Computed values

gallium monosulfide (No. 166), (0001) in-plane biaxial strain of -1.2%; PBE+D3(BJ); unit-cell parameter a: 3.573 Å; unit cell dimension c: 23.23 Å; ρ_calc: 3.948 g/cc; mean nearest-neighbor separation: 2.346 Å; shortest bond length from Ga to its first coordination sphere: 2.346 Å; largest Ga–ligand distance in the first coordination shell: 2.451 Å; vs experimental value: unstrained GaS (3-layer polytype, R-3m): a = 3.605, c = 23.45 Å (powder X-ray diffraction); unstrained GaS (hexagonal, P63/mmc): density 3.75 g/cm³
titanium orthosilicate (No. 3), ε_[010] = +1.5%, uniaxial; PBE0; calculated lowest direct bandgap: 6.476 eV
Mg3ZnTe4 (P-43m), -2% biaxial strain in the (111) plane; PET-OMat-S+D3(BJ) (machine-learned potential); volume: 31.1 Å^3/atom
HfZrS4 (No. 164), ε_[1-100] = -3%, uniaxial; PBE+D3(BJ); direction-averaged hole mass m_h (harmonic mean): 0.485 m_0; energy difference ΔE with respect to the unstrained lattice: 8.899 meV per atom; tension-positive uniaxial stress: -4.249 GPa
NaLaTi2O6 (Fm-3m); DFT-PBE; minimum optical phonon frequency ω_min at the Γ point (imaginary modes negative): -176.2 cm^-1; mean clamped-ion dielectric constant: 6.594; isotropically averaged refractive index n(λ → ∞): 2.568; refractive index difference n_e − n_o: 0.000
Ni3AgCu2Sn2 (No. 25); PET-OMat-S (machine-learned potential); minimum optical phonon frequency ω_min at the Γ point (imaginary modes negative): 85.84 cm^-1
Ca2MnB2O6 (P21/c); PBE+U; E_f: -3.00 eV per atom
lanthanum iron oxide (No. 74), under an applied pressure of 3 GPa; DFT-PBEsol; ρ_calc: 7.331 g/cc; mean nearest-neighbor separation: 2.019 Å; minimum pair distance r_min around Fe sites: 1.917 Å; vs experimental value: LaFeO3 (perovskite, Pnma) at ambient pressure: density 6.631 g/cm³ (from unit-cell volume)
BaMgS2 (No. 166); DFT-PBE (remark: doubtful); minimum optical phonon frequency ω_min at the Γ point (imaginary modes negative): 128.9 cm^-1
full-Heusler VFe2Al, ε_[001] = -4.5%, uniaxial; DFT (r2SCAN); minimum optical phonon frequency ω_min at the Γ point (imaginary modes negative): 252.8 cm^-1
high quartz (silicon(IV) oxide), (10-10) in-plane biaxial strain of +3%; DFT-PBEsol; volume: 14.2 Å^3/atom; vs experimental value: unstrained SiO2 (P6222): volume 13.23 Å³/atom (diffraction)
Zn2SSe (No. 8); HSE06@PBE; calculated E_g: 2.70 eV